| Crystal | Symmetry | System | Method | Remark | Result | observed |
|---|---|---|---|---|---|---|
| tetragonal Sc3Li2Zn | P4/mmm | - | hybrid DFT (HSE06) | - | bulk modulus 46 GPa | - |
| cubic Co7Ga | Fm-3m | - | PBEsol+SOC | - | calculated band gap 0.00 eV | - |
| monoclinic Ca4H6BrCl | C2/m | - | BEEF-vdW | - | volume 15.2 Å³ per atom | - |
| stannite Cu2CdGeS4 | - | - | DFT (LDA) | - | calculated smallest direct gap 0.306 eV | Cu2CdGeS4 (orthorhombic wurtzite-like, Pmn21): band gap 2.05 eV (quoted from earlier experiment) |
| monoclinic ordered In0.5Ga0.5S | P21/m | - | hybrid DFT (HSE06) | - | volume 29.1 Å³ per atom | - |
| tetragonal Cd3Pt4In | I4/mmm | - | HSE12 | - | density of states within about 0.2 eV of the Fermi level 0.186 states/eV per atom | - |
| orthorhombic SiGe2S6 | Fdd2 | - | SevenNet-0 (machine-learned potential) | doubtful: it relaxed to a cell whose proportions differ from the given one's by over 8% | formation energy -0.46 eV per atom | - |
| trigonal GaBP2 | P3m1 | - | DFT (PBEsol) | - | bulk modulus 112 GPa | - |
| TiMg2 | P6/mmm | - | DFT (PBEsol) | - | elastic constant C13 25.40 GPa; elastic constant C33 118.8 GPa; elastic constant C44 18.95 GPa; Drude plasma energy (mean over directions) 3.424 eV; Drude plasma energy (in the basal plane) 2.883 eV; Drude plasma energy (along c) 4.305 eV | - |
| rhombohedral ordered Mg0.5Hg0.25Zn0.25Te | R3m | - | DFT (r2SCAN) | - | volume 32.9 Å³ per atom | - |
| tetragonal Sr2ZnTe2F2 | P-4m2 | +2.4% biaxial strain in the (100) plane | hybrid DFT (HSE06) | - | calculated band gap 2.29 eV | - |
| trigonal LiI | P-3m1 | +1% uniaxial strain along [1-100] | r2SCAN+D3(BJ) | - | lowest optical phonon at the zone centre (negative if imaginary) 47.09 cm⁻¹ | - |
| monoclinic PbZn4Te2Se3 | Cm | - | rev-vdW-DF2 | - | hole mass (harmonic mean over directions) 0.784 m_e | - |
| monoclinic TeOS | P21/m | - | AFQMC | - | cohesive energy 3.159 eV/atom | - |
| Sb3AlN3P | P3m1 | - | DFT (r2SCAN) | doubtful: the gap is so narrow that the bands may be crossed or inverted | calculated band gap 0.12 eV | - |
| trigonal Ca2SnS3 | P-3m1 | - | DFT (PBEsol) | without LO-TO splitting | highest zone-center phonon 297 cm⁻¹ | - |
| tetragonal SrTiO3 | I4/mcm | +2% uniaxial strain along [100] | PET-MAD-S 1.6 (machine-learned potential) | - | volume 12.0 Å³ per atom | unstrained SrTiO3 (I4/mcm): volume 11.84 Å³/atom (diffraction) |
| TaNi2Al | P4/mmm | - | r2SCAN+rVV10 | doubtful | mean Fermi velocity 4.419 10⁵ m/s | - |
| orthorhombic CSe2 | Cmce | at 3 GPa | rVV10 | doubtful: two programs disagree under rVV10 | lowest optical phonon at the zone centre (negative if imaginary) 50.46 cm⁻¹ | - |
| rhombohedral ordered GaP0.125As0.625Sb0.25 | R3m | - | DFT (r2SCAN) | doubtful: two programs disagree under PBEsol | lattice constant c 79.88 Å | - |
| tetragonal HfRuCoP2 | I-4m2 | - | MS1 | - | density of states within about 0.2 eV of the Fermi level 0.362 states/eV per atom | - |
| rhombohedral ordered Cd0.6Hg0.4Se0.4Te0.6 | R3m | - | hybrid DFT (HSE06) | - | calculated smallest direct gap 0.232 eV | - |
| trigonal SrIr2O6 | P-31m | +5.4% shear strain between [11-20] and [1-100] | DFT (PBEsol) | - | calculated band gap 0.00 eV | - |
| Cs2Na2CdP2 | R-3m | - | PET-MAD-S 1.6 (machine-learned potential) | - | elastic constant C11 26.99 GPa; elastic constant C12 8.56 GPa; elastic constant C13 12.06 GPa; elastic constant C33 23.52 GPa; elastic constant C44 1.02 GPa | - |